ditantalum pentoxide (space group #8), [010]–[001] shear strain: +3% by r²SCAN => calculated energy gap 3.5 eV [observed: unstrained Ta2O5 (phase not stated): band gap 3.9 eV]
KAlSnO4 (space group P31c) by GGA-PBEsol => V/N 17 Å³/atom
C36 TiCo2 (space group #194), +1% uniaxial strain parallel to [0001] by GGA-PBEsol => V/N 12 Å³/atom [observed: unstrained TiCo2 (Fd-3m): volume 12.55 Å³/atom (diffraction)]
SrFeCO2 (space group P4/mmm), spins alternating (001) planes by MS2 => density of states N(E) averaged over approximately E_F ± 0.4 eV 0.432 states/eV per atom, maximum site-projected spin moment 1.773 μ_B
rock-salt indium mononitride (space group #225), in the ZrN lattice by GGA-PBEsol => bulk modulus K 238 GPa [observed: unstrained InN (rocksalt, Fm-3m): bulk modulus 170 GPa]
bismuth tellurium bromide (space group #186) by r2SCAN+D3(BJ) => lowest zone-centre optic mode frequency (negative when imaginary) 17.73 cm-1
RePt2Ni (space group #123), in the FePt2Ni lattice by GGA-PBEsol (remark: doubtful) => average Fermi velocity 3.192 10⁵ m/s
FeGa2S4, sheet, +2.25% biaxial strain in its plane by rSCAN => maximum site-projected spin moment 3.421 μ_B
germanium(IV) oxide (space group #33) by GGA-PBE => ΔE_f -1.6 eV per atom [observed: GeO2 (P3221): formation enthalpy -554.6 kJ/mol (powder, 298 K, fluorine combustion calorimetry)]
HfWS2Se2, two-dimensional (2D) nanosheet by GGA-PBE => mean distance to the closest neighbouring atom 2.509 Å, height difference Δz between the highest and lowest atoms 3.327 Å, lattice constant a 3.485 Å, unit-cell edge length b 6.030 Å, ⟨d⟩ from the W site to its 6 NNs 2.541 Å
BiNiO3 (space group R3c) by revPBE => ΔE_f -0.9 eV per atom
Au2PbPSb (space group #38) by GGA-PBEsol => distance from antimony to the furthest atom in its first coordination sphere 2.569 Å
Ta2NbV3N6 (space group #174), (0001) plane strained biaxially by +1% by GGA-PBEsol (remark: doubtful: the average over energy may be far from the value at the Fermi level itself, and can even change the other way) => density of states N(E) averaged over approximately E_F ± 0.4 eV 0.237 states/eV per atom
K2CuGaH6 (space group #225), 3 GPa by GGA-PBEsol => density of states N(E) averaged over approximately E_F ± 0.2 eV 0.108 states/eV per atom
ordered Cd0.2Zn0.8Te (space group #119) by GGA-PBE => V/N 32 Å³/atom
germanium(II) telluride (space group #62) by GGA-PBE => density ρ 5.725 g/cc, mean distance to the closest neighbouring atom 2.841 Å, lattice constant a 7.683 Å, unit-cell edge length b 4.161 Å, unit-cell edge length c 7.268 Å, ⟨d⟩ from the Ge site to its 8 NNs 3.281 Å [observed: GeTe (rhombohedral, low-temperature, R3m): density 6.2 g/cm³ (experimental density)]